{"compound": "tetragonal SnMgO2", "space_group": "P4/nmm, No. 129", "method": "PBE+D3(BJ)", "lattice parameter a [Å]": 3.879, "length of lattice vector c [Å]": 7.684, "ρ [g/cm^3]": 5.028, "mean nearest-neighbour distance [Å]": 2.061}
{"compound": "rhombohedral ordered Mg0.25Zn0.75O", "space_group": "R3m, No. 160", "method": "PBEsol+D3(BJ)", "calculated minimum vertical band gap [eV]": 0.961, "measured": "Mg0.25Zn0.75O (alloy, P63mc): band gap = 3.83 eV (film, optical absorption)"}
{"compound": "rock salt PbTe", "system": "+0.5% uniaxial strain along [001]", "method": "HSE03", "calculated minimum vertical band gap [eV]": 1.093, "measured": "unstrained PbTe (rocksalt, Fm-3m): smallest direct gap = 0.32 eV (300 K, direct)"}
{"compound": "BN", "space_group": "P-6m2", "method": "DFT (LDA)", "volume per atom [A^3/atom]": 8.4, "measured": "BN (F-43m): volume = 5.91 Å³/atom (diffraction)"}
{"compound": "MnRuO3", "space_group": "R3c", "system": "+2% biaxial strain in the (0001) plane", "method": "CHGNet 0.3.0 (machine-learned potential)", "strain energy Es [meV per atom]": 2.609, "mean biaxial stress (tension positive) [GPa]": 2.140}
{"compound": "rhombohedral Co3RuSi4", "space_group": "R3, No. 146", "method": "DFT-PBE", "net spin moment [μ_B/atom]": 0.12}
{"compound": "cubic TiSi5N8", "space_group": "F-43m, No. 216", "method": "rSCAN", "remark": "doubtful", "hole effective mass (harmonic mean over directions) [mₑ]": 0.850}
{"compound": "rock salt NaCl", "space_group": "Fm-3m, No. 225", "method": "PBE+D3(BJ)", "Voigt–Reuss–Hill shear modulus [GPa]": 16.66, "VRH-averaged elastic modulus E [GPa]": 41.76, "C11 [GPa]": 61.98, "C12 [GPa]": 11.29, "C44 [GPa]": 12.50, "measured": "shear modulus = 15 GPa (cubic, polycrystal, 293 K), Young's modulus = 40.2 GPa, C11 = 48.7 GPa (single crystal, 298 K, adiabatic), C12 = 12.3 GPa (rock-salt, single crystal, 293 K), C44 = 12.6 GPa (rock-salt, single crystal, 293 K)"}
{"compound": "monoclinic Al2Ga4P3As3", "space_group": "Cm, No. 8", "system": "+1% uniaxial strain along [010]", "method": "DFT-PBEsol", "hole effective mass (harmonic mean over directions) [mₑ]": 0.204}
{"compound": "trigonal GeSi5C6", "space_group": "P3m1, No. 156", "method": "PBE0@PBE", "calculated bandgap [eV]": 3.26}
{"compound": "cubic TiMgO3", "space_group": "Pm-3m, No. 221", "method": "rigid-ion Morse (force field)", "remark": "without LO-TO splitting", "maximum zone-center phonon frequency (no LO-TO splitting) [1/cm]": 788, "measured": "TiMgO3 (R-3): highest zone-centre phonon = 714 cm⁻¹ (powder, 293 K, Raman spectroscopy)"}
{"compound": "CsPbBr2Cl", "space_group": "P4/mmm", "system": "+1.6% biaxial strain in the (100) plane", "method": "WC", "volume per atom [A^3/atom]": 40.5}
{"compound": "diamond cubic Si", "space_group": "Fd-3m", "method": "DFT (LDA)", "Poisson's ratio νH in the Hill approximation": 0.229, "calculated Vickers hardness (empirical relation) [GPa]": 9.314, "longitudinal wave velocity of the polycrystalline aggregate [km/s]": 8.660, "isotropic aggregate VS [km/s]": 5.136, "θD from elastic constants [K]": 624.5, "measured": "Poisson's ratio = 0.27 (single crystal, in (100) plane), microindentation hardness = 1150 kgf/mm², longitudinal speed of sound = 9.1 km/s, transverse speed of sound = 5.34 km/s, Debye temperature = 645 K (cubic, single crystal)"}
{"compound": "monoclinic CuPO2H2", "space_group": "C2/m, No. 12", "method": "PBE+D3(BJ)", "hole effective mass (harmonic mean over directions) [mₑ]": 4.149}
{"compound": "tiemannite (HgSe)", "system": "-0.75% biaxial strain in the (001) plane", "method": "DFT-PBEsol", "remark": "without LO-TO splitting", "maximum zone-center phonon frequency (no LO-TO splitting) [1/cm]": 129, "measured": "unstrained HgSe (F-43m): highest zone-centre phonon = 133 cm⁻¹ (90 K, Raman scattering)"}
{"compound": "ZrPtS4", "space_group": "P2/m", "system": "+0.75% biaxial strain in the (100) plane", "method": "DFT (LDA)", "calculated bandgap [eV]": 0.56}